Formula  Symmetry  System  Theory  Remark  Result  expt.
Heusler InMgNi2  -  +0.75% biaxial strain parallel to (001)  GGA-PBE  -  DOS at the Fermi level 0.601 states/eV per atom; average electron speed at the Fermi level 5.844 10⁵ m/s; strain energy per atom 0.291 meV atom⁻¹; mean in-plane stress σ∥ (positive = tensile) 0.532 GPa  -
Hf4N5Ti  I4/mmm, no. 139  +1% biaxial strain parallel to (001)  r²SCAN  -  mean density of states in a window of roughly ±0.2 eV centred on EF 0.348 states/eV per atom; strain energy per atom 4.247 meV atom⁻¹; mean in-plane stress σ∥ (positive = tensile) 6.120 GPa  -
AuLi2Mg3  P-3m1, no. 164  -  GGA-PBEsol  -  mean density of states in a window of roughly ±0.2 eV centred on EF 0.341 states/eV per atom  -
In2Ga3AsN4  P1  +2.4% uniaxial strain along [001]  PET-MAD-S 1.6 (machine-learned potential)  -  strain energy per atom 4.757 meV atom⁻¹; uniaxial stress (tension positive) 4.367 GPa  -
GeSe  -  two-dimensional (2D) nanosheet, biaxial strain ε∥ = -1.5%  PET-OMat-S (machine-learned potential)  -  frequency of the lowest Γ-point optical mode (negative values denote imaginary frequencies) 70.05 1/cm  -
CaO3Ti  Pm-3m, no. 221  in the SrTiO3 lattice  MACE-MPA-0 (machine-learned potential)  -  shear modulus (VRH average) 91.08 GPa; Young's modulus E in the Hill approximation 227.6 GPa; single-crystal elastic constant C11 275.1 GPa; single-crystal elastic constant C12 89.80 GPa; single-crystal elastic constant C44 90.04 GPa  CaO3Ti (perovskite, Pnma): shear modulus 104 GPa (isotropic aggregate value)
NbRu2Ta  P4/mmm, no. 123  -  GGA-PBEsol  -  frequency of the lowest Γ-point optical mode (negative values denote imaginary frequencies) 110.8 1/cm  -
Al7InP8  R3m, no. 160  -  GGA-PBE  -  theoretical Eg (direct) 2.037 eV  -
AlCo2CuO4  C2/m, no. 12  -0.75% biaxial strain parallel to (001)  GGA-PBE  -  volume per atom 10.2 Å3/atom  -
CoNb  P-6m2, no. 187  -  GGA-PBEsol  -  mean density of states in a window of roughly ±0.2 eV centred on EF 1.261 states/eV per atom; average electron speed at the Fermi level 3.223 10⁵ m/s; spin polarization around the Fermi energy -11.02 %; maximum local spin moment 0.697 Bohr magnetons  -
Al3B2InN6  P1, no. 1  -  GGA-PBEsol  -  theoretical Eg (direct) 3.385 eV  -
Mg4SSe3  P-43m, no. 215  -  GGA-PBEsol  -  volume per atom 25.2 Å3/atom  -
BrNNb  Pmn2_1, no. 31  -  rev-vdW-DF2  -  volume per atom 21.4 Å3/atom  -
MgNb2O6  P4_2/mnm, no. 136  -1.5% biaxial strain parallel to (001)  GGA-PBEsol  -  volume per atom 11.1 Å3/atom  unstrained MgNb2O6 (Pbcn): volume 11.31 Å³/atom (diffraction)
O6SnSr2Zr  I4/m, no. 87  -  rigid-ion Morse (force field)  without LO-TO splitting  maximum zone-center phonon frequency (no LO-TO splitting) 903 1/cm  -
CdSSeSn  -  two-dimensional (2D) nanosheet, biaxial strain ε∥ = +1.6%  HSE  doubtful  ionization potential (IP) 4.71 eV  -
Cu2FeSe4Sn  Fmm2, no. 42  -2.4% (100) biaxial strain, out-of-plane dimension fixed  GGA-PBE  -  net magnetization 0.00 μ_B/atom  -
TiPtSe2Te2  P-3m1  at 3 GPa  r2SCAN+rVV10  -  mean density of states in a window of roughly ±0.2 eV centred on EF 0.473 states/eV per atom; spin polarization around the Fermi energy 60.55 %; maximum local spin moment 0.350 Bohr magnetons  -
B4Co2FeNi  Pm, no. 6  -  GGA-PBE  -  volume per atom 7.8 Å3/atom  -
P2PbSi  P3m1, no. 156  -  RPBE+D3  -  volume per atom 26.6 Å3/atom  -
NbTi2SnO8  Imm2  -  GGA-PBE  -  density 5.203 g/cc; average nearest-neighbor distance ⟨dNN⟩ 1.997 Å; cell parameter a 6.690 Å; length of lattice vector b 6.764 Å; c 6.142 Å; average distance from the Nb site to its 6 nearest neighbors 2.017 Å  -
epsilon-NTi2  -  -  GGA-PBEsol  -  cell parameter a 4.904 Å; c 3.004 Å; density 5.046 g/cc; average nearest-neighbor distance ⟨dNN⟩ 2.058 Å  a = 4.945, c = 3.034 Å (diffraction), density 4.91 g/cm³ (X-ray density)
Fe4Co3Pd  P4/mmm  -  GGA-PBEsol  -  heat of formation -0.01 eV per atom  -
BiSbSeTe2  R3m, no. 160  [0001] axis strained by +2.4%, remaining dimensions unchanged  LDA  doubtful: the gap is so narrow that the bands may be crossed or inverted  theoretical E_gap 0.11 eV  -